Task: estimate the r²SCAN result for Pd2RhSn (I-4m2).
Answer: V/N 16 Å^3/atom

Q: What does r²SCAN give for La4Pt2Cu5 (P2/m)?
A: The V/N is 22 Å^3/atom.

Experiment gives NaNb3Te4O16 (P21/m) a volume of 14.08 Å³/atom (diffraction).
Task: estimate the r²SCAN result for NaNb3Te4O16 (P21/m).
Answer: V/N 14 Å^3/atom

Q: What does r²SCAN give for CaAu2Ga6 (P4/mmm)?
A: The V/N is 19 Å^3/atom.

Task: estimate the r²SCAN result for CrO24P6Sn3 (R3).
Answer: V/N 13 Å^3/atom

Q: What does r²SCAN give for LaAu (Pnma)?
A: The V/N is 28 Å^3/atom.

Q: What does r²SCAN give for Rh5Pt6Cu (Immm)?
A: The V/N is 14 Å^3/atom.

Q: What does r²SCAN give for AgLaNiSi2 (P4/nmm)?
A: The V/N is 18 Å^3/atom.

Task: estimate the r²SCAN result for AlF9K3Li2 (P-3m1).
Answer: V/N 12 Å^3/atom

Q: What does r²SCAN give for IrNiSc (Imma)?
A: The V/N is 15 Å^3/atom.

Task: estimate the r²SCAN result for CoInTaSe3 (P21/m).
Answer: V/N 23 Å^3/atom

Task: estimate the r²SCAN result for La2Al3Sn3 (Pmmm).
Answer: V/N 25 Å^3/atom

Q: What does r²SCAN give for Na3B5O9·H2O (Pca21)?
A: The V/N is 9 Å^3/atom.

Task: estimate the r²SCAN result for Nb5Zr (Cmmm).
Answer: V/N 19 Å^3/atom

Task: estimate the r²SCAN+U+rVV10 result for Br6KMgV (C2/c).
Answer: V/N 31 Å^3/atom

Task: estimate the r²SCAN result for CeGeOSe2 (P21/m).
Answer: V/N 21 Å^3/atom

Task: estimate the r²SCAN+rVV10 result for GeHgNa2S4 (I-4).
Answer: V/N 24 Å^3/atom

Q: What does r²SCAN give for Na2SbF5 (P212121)?
A: The V/N is 15 Å^3/atom.

Task: estimate the r²SCAN+rVV10 result for Br3C2Ce4I2 (C2/m).
Answer: V/N 29 Å^3/atom

Q: What does r²SCAN+U give for Cu2CoCl4 (I-42m)?
A: The V/N is 22 Å^3/atom.

Q: What does r²SCAN give for Ba2F5O2V (P-1)?
A: The V/N is 16 Å^3/atom.

Task: estimate the r²SCAN result for Si3V3W2 (Ibam).
Answer: V/N 13 Å^3/atom

Task: estimate the r²SCAN+rVV10 result for C7H6N4O2 (P21/c).
Answer: V/N 9 Å^3/atom

Q: What does r²SCAN+U give for NaAg2PuCl6 (R-3)?
A: The V/N is 27 Å^3/atom.

Task: estimate the r²SCAN result for La2CrIr3As4 (P-4m2).
Answer: V/N 19 Å^3/atom

Q: What does r²SCAN give for Al2Cu9La (I41/amd)?
A: The V/N is 14 Å^3/atom.

Q: What does r²SCAN+rVV10 give for Cl4CsPuRb (I4mm)?
A: The V/N is 36 Å^3/atom.

Task: estimate the r²SCAN+rVV10 result for As5Zr2 (Cmcm).
Answer: V/N 20 Å^3/atom

Q: What does r²SCAN give for ScY (P-3m1)?
A: The V/N is 29 Å^3/atom.

As measured, Sr2P4O12·6H2O (P-1) has a volume of 10.60 Å³/atom (diffraction).
Task: estimate the r²SCAN result for Sr2P4O12·6H2O (P-1).
Answer: V/N 10 Å^3/atom

Measurements on Cd2(SeO3)F2 (Pnma) find a volume of 14.76 Å³/atom (153 K, diffraction).
Task: estimate the r²SCAN result for Cd2(SeO3)F2 (Pnma).
Answer: V/N 15 Å^3/atom

Q: What does r²SCAN give for NbPd5 (R32)?
A: The V/N is 15 Å^3/atom.